Calculated properties

Within DFT-HSE06, PbCuLa3S7 (space group P6_3) is found to have a volume of 23.9 Å³/atom.

SnCu3 (space group P6_3/mmc) was studied in OFR2, where its volume equals 13.9 Å³/atom. As measured, SnCu3 (Cmcm) has a volume of 14.28 Å³/atom (293 K, diffraction).

RuIn3 (space group P42/mnm) (+1% biaxial strain in the (110) plane) was studied in PET-OMat-S+D3(BJ) (machine-learned potential), where its volume equals 22.6 Å³/atom.

Sc3BN4 (space group Imm2) was studied in PET-OMat-S (machine-learned potential), where its volume equals 12.5 Å³/atom.

Within DFT (LDA), Rh3Zn2Sb (space group P-3m1) is found to have a volume of 14.1 Å³/atom.

Within SevenNet-0 (machine-learned potential), PbCo2Mn (space group Fm-3m) ([001] axis strained uniaxially by -1.5%) is found to have a volume of 14.2 Å³/atom.

AuNb2C (space group P6_3/mmc) (under biaxial strain of +3% in the (11-20) plane) was studied in DFT-r2SCAN, where its volume equals 15.5 Å³/atom.

Within HSE12s, PtCu15 (space group P-6m2) is found to have a volume of 12.4 Å³/atom.

GaAu3Mn (space group P2_1/m) (without spin polarization) was studied in DFT-PBEsol, where its volume equals 15.4 Å³/atom.

Within BEEF-vdW, Cu2YLaSi2 (space group P-3m1) is found to have a volume of 20.1 Å³/atom.

Ir2RuWO8 (space group Cmm2) ([100] axis strained uniaxially by +2%) was studied in DFT-PBEsol, where its volume equals 10.9 Å³/atom.

Within SOGGA11, Ni2YGe2 (space group P4/nmm) is found to have a volume of 17.0 Å³/atom.

In2Cr2C (space group P6_3/mmc) was studied in DFT-PBEsol, where its volume equals 14.4 Å³/atom.

Within r2SCAN+D3(BJ), TiW3Se8 (space group P-6m2) is found to have a volume of 20.9 Å³/atom.

Within DFT-HSE06, InMgF5 (space group C2/c) is found to have a volume of 13.2 Å³/atom.

Ti5Se4 (space group I4/m) (under an applied pressure of 7.5 GPa) was studied in DFT-PBEsol, where its volume equals 16.4 Å³/atom.